1. Mg<sub>6</sub>MnGa<sub>2</sub>, (10-10) slab, thickness t ≈ 14 Å (ordered-cell indices), Sn substitution at the outermost Ga sites: PBEsol work function φ 4.0 eV
2. Ti<sub>2</sub>Nb<sub>2</sub>CN<sub>3</sub>(010) surface (C2/m), d<sub>slab</sub> = 7.6 Å: HSEsol work function φ 3.3 eV
3. Fe<sub>5</sub>Ga(100) surface (C2/m), d<sub>slab</sub> = 3.4 Å: PBEsol work function φ 4.1 eV
4. Ga5Al7 (C2/m), (100) surface, 19.7 Å film: PBEsol work function φ 4.2 eV
5. VRu, (110) slab, around 13 angstroms thick, outermost ruthenium swapped out for platinum: HSE06 work function φ 4.8 eV
6. Fe5CoNi4 (P4/mmm), (110) surface, 5.2 Å film: PBEsol work function φ 4.8 eV
7. Fe<sub>2</sub>Pd<sub>8</sub>Au(110) surface (C2/m), d<sub>slab</sub> = 11.2 Å: r²SCAN work function φ 4.6 eV
8. MoPt2Ge3 (Pmc21), (110) surface, 10.1 Å film: HSE06 work function φ 4.7 eV
9. ScZr<sub>4</sub>In<sub>5</sub>(101) surface (P4/mmm), d<sub>slab</sub> = 9.3 Å: HSE03 work function φ 3.7 eV
10. AuCu<sub>2</sub>(110) surface (I4/mmm), d<sub>slab</sub> = 8.6 Å: HSE06 work function φ 4.8 eV
11. TaMn<sub>2</sub>S<sub>6</sub>, freestanding sheet: AM05 work function φ 5.5 eV
12. Ru<sub>3</sub>Ga<sub>2</sub>Al, (010) slab, thickness ≈ 13 Å, indexed as {110} in the underlying cubic cell, In substituted for the outermost Ga: r²SCAN work function φ 4.4 eV
13. RhPdGa(110) surface (I4mm), d<sub>slab</sub> = 12.3 Å: PBEsol work function φ 5.0 eV
14. PtNi<sub>5</sub>(110) surface (P4/mmm), d<sub>slab</sub> = 7.3 Å: optPBE-vdW work function φ 5.3 eV
15. Ni2HfGe2 (I4/mmm), (100) surface, 7.6 Å film: HISS work function φ 4.6 eV
16. BaRhTeO6, (11-20) film, about 8 Å thick (on the ordered crystal's own axes): PBEsol work function φ 5.3 eV
17. Hf2PdGe2 (P4/mbm), (100) surface, 13.1 Å film: r²SCAN work function φ 3.6 eV
18. ordered Hf<sub>0.5</sub>Zr<sub>0.5</sub>B<sub>2</sub>(11-20) surface (P6/mmm), d<sub>slab</sub> = 6.3 Å: r2SCAN+SOC work function φ 4.1 eV
19. TaAs2 (C2/m), (010) surface, 8.4 Å film: HSE06 (remark: doubtful) work function φ 4.7 eV
20. ordered InP<sub>0.8</sub>As<sub>0.2</sub>(11-20) surface (R-3m), d<sub>slab</sub> = 5.8 Å: r2SCAN+SOC work function φ 4.8 eV
21. Pt2Pd (I4/mmm), (110) surface, 5.9 Å film: r2SCAN+D3(BJ)-ATM work function φ 5.5 eV
22. Pd<sub>3</sub>AgZn(001) surface (C2/m), d<sub>slab</sub> = 7.0 Å: HSE06 work function φ 4.4 eV
23. TiRuIrAl, (110) slab, around 11 angstroms thick, outermost aluminum swapped out for gallium: PBEsol work function φ 4.6 eV
24. CuNi<sub>3</sub>Sn<sub>2</sub>Sb(010) surface (Cm), d<sub>slab</sub> = 4.0 Å: PBEsol work function φ 4.6 eV
25. BaIrAs<sub>2</sub>, (001) slab, thickness t ≈ 11 Å (ordered-cell indices), Ru substitution at the outermost Ir sites: r²SCAN work function φ 3.3 eV
26. Mg2PdAl (P63/mmc), (0001) surface, 8.6 Å film: mBEEF work function φ 3.1 eV
27. BaSr<sub>2</sub>In<sub>3</sub>, (101) slab, parent-cubic {310} orientation, with a thickness of about 8 Å: r²SCAN (remark: doubtful) work function φ 3.0 eV
28. body-centered cubic V(10-10) surface, d<sub>slab</sub> = 11.1 Å: rev-vdW-DF2 work function φ 4.2 eV [experiment: V (Im-3m): work function = 4.3 eV]
29. Nb8Au (I4/mmm), (101) surface, 9.5 Å film: MS1 work function φ 3.6 eV
30. MgIn<sub>2</sub>(10-10) surface (P-62m), d<sub>slab</sub> = 14.5 Å: SG4 work function φ 3.7 eV
31. MgCu5 (R32), (10-10) surface, 7.8 Å film: r²SCAN work function φ 4.1 eV
32. La<sub>5</sub>InSe<sub>4</sub>(110) surface (I4/m), d<sub>slab</sub> = 13.7 Å: PBEsol work function φ 2.5 eV